Compound	Symmetry	System	Method	Remark	Result	expt.
CaCdZnS$_{3}$	P3m1, #156	-	PBE	-	elastic stiffness coefficient c$_{13}$ 34.59 GPa; elastic stiffness coefficient c$_{33}$ 91.66 GPa; elastic stiffness coefficient c$_{44}$ 0.59 GPa; Poisson's ratio (Voigt–Reuss–Hill average) 0.439	-
AgCu$_{3}$O$_{2}$	R-3m, #166	-	PBEsol	-	elastic stiffness coefficient c$_{13}$ 84.63 GPa; elastic stiffness coefficient c$_{33}$ 109.1 GPa; elastic stiffness coefficient c$_{44}$ 6.14 GPa; Poisson's ratio (Voigt–Reuss–Hill average) 0.443; speed of sound (longitudinal, polycrystalline) 3.936 km s⁻¹; transverse sound velocity v$_{t}$ of the polycrystalline aggregate 1.264 km s⁻¹	-
Bi2InGaO6	P-6m2	-	PBEsol	-	elastic stiffness coefficient c$_{13}$ 127.4 GPa; elastic stiffness coefficient c$_{33}$ 194.5 GPa; elastic stiffness coefficient c$_{44}$ 67.59 GPa	-
MgZn$_{2}$Se$_{3}$	P3m1, #156	-	PBE	-	elastic stiffness coefficient c$_{13}$ 33.99 GPa; elastic stiffness coefficient c$_{33}$ 93.07 GPa; elastic stiffness coefficient c$_{44}$ 17.83 GPa	-
SrCuO$_{2}$	P4/mmm, #123	using the CaCuO$_{2}$ cell parameters	PBEsol	-	elastic stiffness coefficient c$_{13}$ 109.6 GPa; elastic stiffness coefficient c$_{33}$ 253.5 GPa; elastic stiffness coefficient c$_{44}$ 89.55 GPa; Poisson's ratio (Voigt–Reuss–Hill average) 0.280; speed of sound (longitudinal, polycrystalline) 7.102 km s⁻¹; transverse sound velocity v$_{t}$ of the polycrystalline aggregate 3.925 km s⁻¹	-
MoTaW$_{2}$	P4/mmm, #123	-	PBEsol	-	elastic stiffness coefficient c$_{13}$ 184.3 GPa; elastic stiffness coefficient c$_{33}$ 486.8 GPa; elastic stiffness coefficient c$_{44}$ 115.0 GPa; Drude plasma energy ħω_p averaged over directions 6.981 eV; basal-plane Drude plasma energy ħω_p 6.937 eV; c-axis Drude plasma frequency 7.067 eV	-
NbSF$_{2}$	P4/mmm, #123	-	PBEsol	-	elastic stiffness coefficient c$_{13}$ 22.98 GPa; elastic stiffness coefficient c$_{33}$ 350.6 GPa; elastic stiffness coefficient c$_{44}$ 27.37 GPa; Poisson's ratio (Voigt–Reuss–Hill average) 0.316; speed of sound (longitudinal, polycrystalline) 6.971 km s⁻¹; transverse sound velocity v$_{t}$ of the polycrystalline aggregate 3.613 km s⁻¹	-
AgNa$_{2}$N	P4/mmm, #123	-	PBEsol	-	elastic stiffness coefficient c$_{13}$ 12.61 GPa; elastic stiffness coefficient c$_{33}$ 189.7 GPa; elastic stiffness coefficient c$_{44}$ 7.57 GPa; Poisson's ratio (Voigt–Reuss–Hill average) 0.296; speed of sound (longitudinal, polycrystalline) 4.460 km s⁻¹; transverse sound velocity v$_{t}$ of the polycrystalline aggregate 2.400 km s⁻¹	-
SrCdO2	P4/mmm	on the lattice of SrFeO2	PBEsol	-	elastic stiffness coefficient c$_{13}$ 109.7 GPa; elastic stiffness coefficient c$_{33}$ 181.1 GPa; elastic stiffness coefficient c$_{44}$ 36.46 GPa; Poisson's ratio (Voigt–Reuss–Hill average) 0.344; speed of sound (longitudinal, polycrystalline) 6.582 km s⁻¹; transverse sound velocity v$_{t}$ of the polycrystalline aggregate 3.208 km s⁻¹	-
mackinawite (FeS)	P4/nmm	on the lattice of FeSe	rVV10	doubtful	elastic stiffness coefficient c$_{13}$ -0.79 GPa; elastic stiffness coefficient c$_{33}$ 4.19 GPa; elastic stiffness coefficient c$_{44}$ 2.98 GPa; Poisson's ratio (Voigt–Reuss–Hill average) 0.182	-
Ga5PAs4	I-4	-	WC	-	elastic stiffness coefficient c$_{13}$ 53.97 GPa; elastic stiffness coefficient c$_{33}$ 114.3 GPa; elastic stiffness coefficient c$_{44}$ 55.25 GPa; Poisson's ratio (Voigt–Reuss–Hill average) 0.255; theoretical Vickers hardness (H$_{v}$, empirical model) 6.542 GPa; speed of sound (longitudinal, polycrystalline) 5.128 km s⁻¹	-
Al3As2Sb	P3m1	-	PBEsol	-	elastic stiffness coefficient c$_{13}$ 34.74 GPa; elastic stiffness coefficient c$_{33}$ 127.0 GPa; elastic stiffness coefficient c$_{44}$ 30.59 GPa; Poisson's ratio (Voigt–Reuss–Hill average) 0.271; theoretical Vickers hardness (H$_{v}$, empirical model) 5.274 GPa; speed of sound (longitudinal, polycrystalline) 5.327 km s⁻¹	-
ScGaAl$_{2}$O$_{6}$	R3, #146	-	PBE	-	elastic stiffness coefficient c$_{13}$ 110.1 GPa; elastic stiffness coefficient c$_{33}$ 329.4 GPa; elastic stiffness coefficient c$_{44}$ 93.20 GPa; Poisson's ratio (Voigt–Reuss–Hill average) 0.287; speed of sound (longitudinal, polycrystalline) 8.673 km s⁻¹; transverse sound velocity v$_{t}$ of the polycrystalline aggregate 4.737 km s⁻¹	-
InGaS$_{2}$	P-6m2, #187	-	PBE+D4	-	elastic stiffness coefficient c$_{13}$ 15.04 GPa; elastic stiffness coefficient c$_{33}$ 49.19 GPa; elastic stiffness coefficient c$_{44}$ 13.10 GPa	-
TiSi$_{4}$C$_{5}$	I-4m2, #119	-	PBE	-	elastic stiffness coefficient c$_{13}$ 127.8 GPa; elastic stiffness coefficient c$_{33}$ 345.7 GPa; elastic stiffness coefficient c$_{44}$ 91.94 GPa; Poisson's ratio (Voigt–Reuss–Hill average) 0.269; speed of sound (longitudinal, polycrystalline) 10.18 km s⁻¹; transverse sound velocity v$_{t}$ of the polycrystalline aggregate 5.727 km s⁻¹	-
Li$_{2}$Pt	P6/mmm, #191	using the Li$_{2}$Zn cell parameters	PBEsol	-	elastic stiffness coefficient c$_{13}$ 21.79 GPa; elastic stiffness coefficient c$_{33}$ 278.0 GPa; elastic stiffness coefficient c$_{44}$ 6.10 GPa; Poisson's ratio (Voigt–Reuss–Hill average) 0.324	-
hcp titanium	-	-	PBEsol	-	elastic stiffness coefficient c$_{13}$ 82.93 GPa; elastic stiffness coefficient c$_{33}$ 200.2 GPa; elastic stiffness coefficient c$_{44}$ 41.76 GPa; Poisson's ratio (Voigt–Reuss–Hill average) 0.333; speed of sound (longitudinal, polycrystalline) 6.156 km s⁻¹; transverse sound velocity v$_{t}$ of the polycrystalline aggregate 3.083 km s⁻¹	C13 69 GPa (hcp alpha, single crystal, ultrasonic), C33 181 GPa (hcp alpha, single crystal, ultrasonic), C44 46.7 GPa (single crystal, 300 K), Poisson's ratio 0.34 (>99% pure), longitudinal speed of sound 6100 m/s, or 6.1 km/s (typical value), transverse speed of sound 3.125 km/s (polycrystal, 295 K)
YSc$_{2}$GaN$_{4}$	I4/mmm, #139	-	PBEsol	-	elastic stiffness coefficient c$_{13}$ 135.4 GPa; elastic stiffness coefficient c$_{33}$ 385.2 GPa; elastic stiffness coefficient c$_{44}$ 128.2 GPa; Poisson's ratio (Voigt–Reuss–Hill average) 0.240; speed of sound (longitudinal, polycrystalline) 8.130 km s⁻¹; transverse sound velocity v$_{t}$ of the polycrystalline aggregate 4.752 km s⁻¹	-
NaAuHg	P-6m2, #187	-	PBE	-	elastic stiffness coefficient c$_{13}$ 22.60 GPa; elastic stiffness coefficient c$_{33}$ 18.46 GPa; elastic stiffness coefficient c$_{44}$ 9.25 GPa; Poisson's ratio (Voigt–Reuss–Hill average) 0.354; speed of sound (longitudinal, polycrystalline) 2.038 km s⁻¹; transverse sound velocity v$_{t}$ of the polycrystalline aggregate 0.970 km s⁻¹	-
AlB2P2As	I-4m2	-	PBE	-	elastic stiffness coefficient c$_{13}$ 65.22 GPa; elastic stiffness coefficient c$_{33}$ 239.2 GPa; elastic stiffness coefficient c$_{44}$ 101.7 GPa	-
In$_{4}$Se$_{3}$S	P3m1, #156	-	PBE+D3(BJ)	-	elastic stiffness coefficient c$_{13}$ 12.97 GPa; elastic stiffness coefficient c$_{33}$ 35.01 GPa; elastic stiffness coefficient c$_{44}$ 10.47 GPa; Poisson's ratio (Voigt–Reuss–Hill average) 0.266	-
Sc$_{2}$BiAlO$_{6}$	R3, #146	-	PBE	-	elastic stiffness coefficient c$_{13}$ 105.2 GPa; elastic stiffness coefficient c$_{33}$ 203.6 GPa; elastic stiffness coefficient c$_{44}$ 64.79 GPa; Poisson's ratio (Voigt–Reuss–Hill average) 0.321; speed of sound (longitudinal, polycrystalline) 6.507 km s⁻¹; transverse sound velocity v$_{t}$ of the polycrystalline aggregate 3.343 km s⁻¹	-
SnSb2O6	R3	-	PBE+D3(BJ)	-	elastic stiffness coefficient c$_{13}$ 7.22 GPa; elastic stiffness coefficient c$_{33}$ 137.0 GPa; elastic stiffness coefficient c$_{44}$ 25.26 GPa; Poisson's ratio (Voigt–Reuss–Hill average) 0.336; speed of sound (longitudinal, polycrystalline) 3.525 km s⁻¹; transverse sound velocity v$_{t}$ of the polycrystalline aggregate 1.750 km s⁻¹	-
Al$_{4}$TeSe$_{2}$S	P3m1, #156	-	PBE+D3(BJ)	-	elastic stiffness coefficient c$_{13}$ 9.90 GPa; elastic stiffness coefficient c$_{33}$ 36.65 GPa; elastic stiffness coefficient c$_{44}$ 8.75 GPa	-